Simulation summary

## Pu-Ga compound PuGa<sub>2</sub> [P6/mmm], (11-20)-plane biaxial strain: +1.5%
r2SCAN results
net spin moment: 1.89 μB per atom

## Sr<sub>2</sub>ScO<sub>3</sub>F [P4/nmm]
SevenNet-l3i5 (machine-learned potential) results
K<sub>0</sub>: 93 GPa

## rubidium copper nickel chloride Rb<sub>2</sub>CuNiCl<sub>6</sub> [P-3m1], (0001) in-plane biaxial strain of +2%, no out-of-plane cell relaxation
PBEsol results
remark: doubtful
strain-induced change in total energy: 2.291 meV/atom
average in-plane stress (tensile positive): 0.817 GPa

## manganese gallium oxide MnGaO<sub>3</sub> [P6<sub>3</sub>/mmc]
RPA@r2SCAN results
formation enthalpy: -1.99 eV/atom

## MnNiTe [R3m]
OFR2 results
largest local magnetic moment (spin contribution): 3.972 μ_B

## Mn-Fe-Pd-Ni compound MnFe<sub>8</sub>Pd<sub>2</sub>Ni [Pmm2]
r2SCAN results
net spin moment: 2.25 μB per atom

## Sn<sub>3</sub>Ge<sub>12</sub>Pb [P3m1], under uniaxial strain of -1% in the [11-20] direction
PBEsol results
strain-induced change in total energy: 0.534 meV/atom
σ (uniaxial, tension positive): -0.639 GPa

## Mn-Fe-Ni compound MnFe<sub>8</sub>Ni<sub>3</sub> [Pmmm]
OFR2 results
net spin moment: 2.24 μB per atom

## La-Au-Al compound LaAuAl [P-6m2]
optB88-vdW results
mean density of states in a window of roughly ±0.2 eV centred on E<sub>F</sub>: 0.942 states/eV per atom
mean carrier speed at the Fermi energy: 3.237 10⁵ m/s
arithmetic mean of the Voigt and Reuss shear moduli: 29.14 GPa
E<sub>VRH</sub>: 76.83 GPa
elastic modulus C<sub>11</sub>: 137.9 GPa
elastic modulus C<sub>12</sub>: 65.97 GPa

## francium rubidium potassium chloride FrRbK<sub>2</sub>Cl<sub>4</sub> [P2/m]
HSE06 results
onset of the high-absorption region (α ≥ 10/μm): 6.976 eV
R at 589 nm: 4.707 %
n(589 nm): 1.554
optical extinction coefficient at a wavelength of 589 nm: 0.000
n(193 nm): 1.811
optical extinction coefficient at a wavelength of 193 nm: 0.089

## MgZn5SiO8 [Immm]
TM results
effective mass of electrons: 0.26 mₑ

## Al<sub>5</sub>N<sub>3</sub>PAs [C222]
AM05 results
calculated bandgap energy: 0.00 eV

## ScBiSe3 [P-1]
PBEsol results
atomic volume: 27.0 Å³ per atom

## platinum zinc gallium silicide Pt<sub>2</sub>Zn<sub>4</sub>GaSi [P-6m2]
r2SCAN results
atomic volume: 15.3 Å³ per atom

## molybdenum oxytetrachloride [I4]
r2SCAN+rVV10 results
K<sub>0</sub>: 16 GPa

## FeAsSe [P21/c]
TASK results
calculated lowest direct bandgap: 0.853 eV
expt.: band gap = 0.6 eV (arsenopyrite type, ceramic, thermal gap, from resistivity at 600-900 K, resistivity vs temperature)

## 4Hb-tantalum diselenide, (10-10)-plane biaxial strain: +2.4%
rev-vdW-DF2 results
mean density of states in a window of roughly ±0.4 eV centred on E<sub>F</sub>: 0.565 states/eV per atom
strain-induced change in total energy: 6.785 meV/atom
average in-plane stress (tensile positive): 2.051 GPa

## ordered Cd<sub>0.8</sub>Zn<sub>0.2</sub>O [R3m], 2 GPa
r2SCAN results
remark: doubtful: the gap is so narrow that the bands may be crossed or inverted
calculated lowest direct bandgap: 0.097 eV
expt.: Cd0.8Zn0.2O (alloy, Fm-3m): optical gap = 2.52 eV (film, Optical gap)

## CsRb3Pt2Sb4 [Amm2]
r2SCAN results
atomic volume: 37.1 Å³ per atom

## TiRhCoTl [I-4m2], on the lattice of TiRhCoCd
r2SCAN results
mean density of states in a window of roughly ±0.2 eV centred on E<sub>F</sub>: 0.376 states/eV per atom
mean carrier speed at the Fermi energy: 4.331 10⁵ m/s
electron spin polarization in an energy window around E<sub>F</sub>: 66.29 %
arithmetic mean of the Voigt and Reuss shear moduli: 66.48 GPa
E<sub>VRH</sub>: 181.4 GPa
largest local magnetic moment (spin contribution): 1.357 μ_B

## uranium copper germanide UCu<sub>2</sub>Ge<sub>2</sub> [I4/mmm]
SevenNet-0 (machine-learned potential) results
formation enthalpy: -0.16 eV/atom

## cobalt copper antimonide CoCu<sub>2</sub>Sb<sub>8</sub> [P-1]
HSE06 results
remark: doubtful: it includes the strain energy of another functional's geometry
formation enthalpy: 0.10 eV/atom

## In<sub>4</sub>NAs<sub>3</sub> [Pmm2], (001)-plane biaxial strain: +1.5%
vdW-DF3-opt2 results
calculated bandgap energy: 0.00 eV

## rubidium tantalum chloride RbTaCl<sub>6</sub> [R-3m]
HSE06+BSE results
lowest direct exciton binding energy: 2.298 eV
E<sub>opt</sub> (first bright exciton): 2.524 eV

## C<sub>29</sub>H<sub>23</sub>OP [Cc], 1 GPa
rVV10 results
remark: doubtful
effective mass of electrons: 6.27 mₑ

## In<sub>3</sub>Ga<sub>2</sub>P<sub>2</sub>As<sub>3</sub> [R3m]
HSE06 results
remark: doubtful: it includes the strain energy of another functional's geometry
formation enthalpy: -0.36 eV/atom

## Fe-Rh-Zn-Pb compound FeRh<sub>4</sub>ZnPb<sub>2</sub> [P4/mmm]
MACE-MPA-0 (machine-learned potential) results
formation enthalpy: -0.08 eV/atom

## Fe-Pt-Ni compound Fe<sub>4</sub>Pt<sub>5</sub>Ni [P4/mmm]
PBEsol results
mean density of states in a window of roughly ±0.2 eV centred on E<sub>F</sub>: 0.887 states/eV per atom
electron spin polarization in an energy window around E<sub>F</sub>: -29.86 %
largest local magnetic moment (spin contribution): 2.850 μ_B

## hafnium zirconium nickel silicide Hf<sub>2</sub>ZrNi<sub>4</sub>Si<sub>4</sub> [Immm], under uniaxial strain of -1% in the [001] direction
PBEsol results
mean density of states in a window of roughly ±0.4 eV centred on E<sub>F</sub>: 0.369 states/eV per atom
strain-induced change in total energy: 1.364 meV/atom
σ (uniaxial, tension positive): -3.381 GPa

## Mo4AuGeC2 [P-6m2]
LDA results
mean density of states in a window of roughly ±0.2 eV centred on E<sub>F</sub>: 0.563 states/eV per atom

## sodium octafluorotantalate [C2/c], 6 GPa
HSE03 results
calculated bandgap energy: 6.93 eV

## Zn<sub>2</sub>Hg<sub>3</sub>SSe<sub>4</sub> [R3m]
PBEsol results
formation enthalpy: -0.35 eV/atom